Within r2SCAN, Ag2GaO4 (I4_1/a) is found to have a computed band gap of 0.0 eV. CoPt2Fe (P4/mmm) was studied in r2SCAN, where its computed band gap equals 0.0 eV. TlAsP2S6 (P2_1) (on the lattice of TlSbP2S6) was studied in M05, where its computed band gap equals 3.8 eV. Hf8FeCoZn2 (I4/mmm) was studied in PBEsol, where its computed band gap equals 0.0 eV. Within HSE06+D3, BI3 (P63/m) (at 2 GPa) is found to have a computed band gap of 3.4 eV. SrCa2Te3 (C2/m) (Immm order) was studied in B1WC, where its computed band gap equals 2.4 eV. IrCo3Ni (Imm2) (+2% biaxial strain in the (010) plane, other dimensions held) was studied in HSE06, where its computed band gap equals 0.0 eV. C14H4Br10 (P-1) (at 1 GPa) was studied in DD-RSH-CAM, where its computed band gap equals 4.7 eV. GeSiCSn (Pmm2) was studied in HSE06, where its computed band gap equals 0.0 eV. Al2InGa5As7Sb (Pm) (-1% uniaxial strain along [001]) was studied in HSEsol, where its computed band gap equals 0.4 eV. Within LDA, Na2MgZrSeS3 (Pm) is found to have a computed band gap of 0.8 eV. corundum-type In2O3 (R-3c) (+2.25% shear strain between [1-100] and [11-20]) was studied in HSE06, where its computed band gap equals 2.7 eV. Experiment gives unstrained In2O3 (corundum (α), R-3c) an optical gap of 3.7 eV. AuCu (Pm-3m) (+2.4% biaxial strain in the (001) plane) was studied in PBEsol, where its computed band gap equals 0.0 eV. Cu3AuS2 (R32) (+1.5% uniaxial strain along [0001]) was studied in vdW-DF, where its computed band gap equals 1.4 eV. W2Fe3Si (P6_3/mmc) (spins 120° order) was studied in PBEsol, where its computed band gap equals 0.0 eV. Pb3CaO4 (Cmmm) was studied in HSE06, where its computed band gap equals 0.3 eV. Within PBE0@PBE, MgZn2InGaO6 (Pm) (+1.5% biaxial strain in the (001) plane, other dimensions held) (remark: doubtful: the step to a band edge, which was taken from another method's bands, may not hold here) is found to have a computed band gap of 3.3 eV. Within B3PW91, CrVF6 (R-3) is found to have a computed band gap of 3.6 eV. TaRu2In (Fm-3m) (+4.5% shear strain between [110] and [001]) was studied in r2SCAN+SOC, where its computed band gap equals 0.0 eV. Within r2SCAN, Pb2SeTe (Imma) is found to have a computed band gap of 0.5 eV. Experiment gives PbSe0.5Te0.5 (alloy, Fm-3m) a band gap of 0.3 eV (300 K, optical gap). Within vdW-DF2, BaGa2Se4 (Cccm) is found to have a computed band gap of 1.5 eV. La2Pt2CuAuZn4 (P-4m2) (+2.25% uniaxial strain along [110]) was studied in WC, where its computed band gap equals 0.0 eV. Within WC, FeTi2Ga2 (P4/mbm) is found to have a computed band gap of 0.0 eV. CrAs2Se6 (R3) was studied in r2SCAN+rVV10, where its computed band gap equals 0.0 eV. Mn3FePt4 (P4/mmm) (on the lattice of Mn3FeCo4) was studied in HSE06, where its computed band gap equals 0.0 eV. Within rev-vdW-DF2, VWAl (P3m1) is found to have a computed band gap of 0.0 eV. Ca4Ir2Pt2AlGa (C2) was studied in HISS, where its computed band gap equals 0.0 eV. Within r2SCAN, KNaSr2Cl6 (R3) (-0.8% biaxial strain in the (10-10) plane) is found to have a computed band gap of 6.0 eV. Within LDA, K2SeCl4I2 (I4/mmm) is found to have a computed band gap of 1.2 eV. carbon dioxide (CO2) (P4_2/mnm) was studied in evGW0@r2SCAN, where its computed band gap equals 11.0 eV. Within PBEsol+DMFT, KRuO3 (P2_1/c) (+1% biaxial strain in the (001) plane) is found to have a computed band gap of 0.0 eV. Within HSE06, Sr2MgTe3 (P-3m1) (P3m1 order with 33% unlike pairs) is found to have a computed band gap of 2.4 eV.